formula	symmetry	case	functional	remark	highest Γ-point phonon frequency [cm-1]	experiment
tetragonal V2Mn3	I4/mmm	-	HSE	doubtful: a missing or small moment may come from starting with too little spin, or none; without LO-TO splitting	387	-
monoclinic SrZnGa2O5	C2	-	r²SCAN	without LO-TO splitting	780	-
orthorhombic ZnAl3	Cmmm	-	GGA-PBEsol	without LO-TO splitting	345	-
hexagonal scandium disilicide	P6/mmm	using the YSi2 cell parameters	r²SCAN	without LO-TO splitting	405	-
orthorhombic NiSiGe	Pmn21	-	GGA-PBEsol	without LO-TO splitting	393	-
cubic Mn2CoGe	F-43m	uniaxial strain ε = -0.75% along [001]	r²SCAN	without LO-TO splitting	272	-
monoclinic MgZn2Cl6	C2/m	-	HSE06+D3(BJ)	without LO-TO splitting	341	-
chalcopyrite magnesium silicon phosphide	-	uniaxial strain ε = +1% along [100]	r²SCAN	without LO-TO splitting	482	-
baddeleyite-type TiO2	P21/c	+1.5% biaxial strain in the (001) plane	r²SCAN	without LO-TO splitting	772	unstrained TiO2 (rutile, P42/mnm): highest zone-centre phonon 826 cm⁻¹ (Raman)
tetragonal Rb2CdF2Cl2	I4/mmm	external pressure of 3 GPa	HSE	without LO-TO splitting	353	-
HfTiSi2O8	C222	-2.25% uniaxial strain along [010]	GGA-PBEsol	without LO-TO splitting	892	-
rhombohedral ordered Sn0.4Ge0.6S0.2Se0.8	R3m	-	GGA-PBEsol	without LO-TO splitting	222	-
Cs2Na2HgAs2	R-3m	-	PBEsol+SOC	without LO-TO splitting	241	-
rhombohedral AgErTe2	R-3m	-	MACE-MPA-0 (machine-learned potential)	without LO-TO splitting	123	-
monoclinic In4NSbPAs	Cm	+1.5% [010] uniaxial strain, lateral dimensions fixed	PET-OMat-S+D3(BJ) (machine-learned potential)	without LO-TO splitting	473	-
MgCd2S3	Immm	+3% shear strain between [010] and [001]	r²SCAN	without LO-TO splitting	262	-
RbKZnSn	P21/m	+1.2% biaxial strain in the (001) plane	HSE	without LO-TO splitting	229	-
trigonal ZrSnPtS6	P3m1	[11-20], [1-100] shear strain component = +2.25%	r2SCAN+D3(BJ)	without LO-TO splitting	368	-
InGa2BP4	R3m	on the lattice of InGa2BAs4	MACE-MPA-0 (machine-learned potential)	without LO-TO splitting	540	-
HgBi2F8	C2/m	-	GGA-PBEsol	without LO-TO splitting	483	-
tetragonal Sr2MnSeO6	I4/m	-	r²SCAN	not the ground state; without LO-TO splitting	598	-
AgHg2AlS4	I-42m	-	PET-OMat-S+D3(BJ) (machine-learned potential)	without LO-TO splitting	425	-
tetragonal CoCu8	I4/mmm	using the CoNi8 cell parameters	EAM (force field)	without LO-TO splitting	282	-
tetragonal ZrTi2Ag	P4/mmm	-	GGA-PBEsol	without LO-TO splitting	244	-